First-principles data

Formula	Symmetry	Case	Method	Remark	Result	measured
tetragonal Sc2GaC2	#139	-	GGA-PBE	-	formation enthalpy -0.43 eV per atom	-
rhombohedral ordered Ge0.5Sn0.5S0.5Se0.5	#160	-	GGA-PBEsol	-	compression modulus 49 GPa	-
spinel MgRh2O4	-	-	HSE06@PBE	-	calculated direct band gap 2.985 eV	-
rhombohedral AuGaO2	#166	-	GGA-PBEsol	-	formation enthalpy -1.25 eV per atom	-
vacancy-ordered double perovskite Rb2TiCl6	Fm-3m	-	GGA-PBE	doubtful	mh* (harmonic average over directions) 1.619 m_0	-
tetragonal RuZr3N4	#139	-	GGA-PBEsol	-	crystallographic density Dx 7.898 g/cm^3; mean nearest-neighbour (NN) spacing 2.206 Å; lattice constant a 4.529 Å; length of lattice vector c 8.830 Å; ⟨d⟩ from the Ru site to its 6 NNs 2.248 Å	-
zinc-blende gallium monoarsenide	-	-0.5% uniaxial strain along [110]	GGA-PBEsol	-	compression modulus 71 GPa	unstrained GaAs (cubic, F-43m): bulk modulus = 75 GPa
hexagonal titanium(II) oxide	#194	-	DFT-LDA	-	V/N 9.1 Å³ per atom	TiO (Fm-3m): volume = 9.11 Å³/atom (diffraction)
Cu3Au-type HfRh3	-	-	GGA-PBEsol	-	lattice constant a 3.894 Å; crystallographic density Dx 13.70 g/cm^3; mean nearest-neighbour (NN) spacing 2.754 Å	a = 3.916 Å (Cu3Au type)
2H-carborundum	#186	-1.5% biaxial strain in the (10-10) plane	EDIP (force field)	without LO-TO splitting	highest phonon wavenumber at q = 0 (without LO–TO splitting) 1105 cm-1	unstrained SiC (3C (zinc blende), F-43m): highest zone-centre phonon = 797.5 cm⁻¹ (292 K, FTIR reflectance)
tetragonal ordered Cd0.5Zn0.5S	#115	-2.4% biaxial strain in the (001) plane	GGA-PBEsol	-	second-order elastic constant C33 108.3 GPa; second-order elastic constant C44 32.91 GPa; E_strain 6.113 meV per atom; average in-plane stress (σxx + σyy)/2 (tensile > 0) -1.766 GPa; Hill-averaged Poisson ratio 0.359; polycrystalline longitudinal sound velocity 4.750 km/s	-
rock-salt LiCl	Fm-3m	-	GGA-PBEsol	doubtful	mh* (harmonic average over directions) 1.109 m_0	-
CaC2-type barium dioxide	-	+1.5% shear strain between [110] and [001]	GGA-PBEsol	without LO-TO splitting	highest phonon wavenumber at q = 0 (without LO–TO splitting) 915 cm-1	unstrained BaO2 (I4/mmm): highest zone-centre phonon = 843 cm⁻¹ (powder, Raman)
rhombohedral BeZnSe2	#160	+1.5% biaxial strain in the (0001) plane, other dimensions held	GGA-PBEsol	-	mean nearest-neighbour (NN) spacing 2.295 Å; minimum first-shell distance around Be 2.220 Å; maximum distance from Be to its first-shell neighbors 2.328 Å	-
tetragonal NiAgIr2	#123	-	PET-OMat-S (machine-learned potential)	-	formation enthalpy 0.41 eV per atom	-
B2 YZn	-	+1.5% uniaxial strain along [001]	GGA-PBEsol	-	phonon-induced electrical resistivity parallel to the basal plane at 300 K 70.00 μΩ cm; 300 K lattice-scattering resistivity along c 56.78 μΩ cm; total EPC strength λ 0.809; average distance an electron travels between collisions at 300 K 1.967 nm; lowest optical phonon frequency at Γ (imaginary shown as negative) 145.1 cm-1	unstrained YZn (β' (ordered beta-brass type), Pm-3m): resistivity = 30 μΩ cm (single crystal, 298 K, approximate value)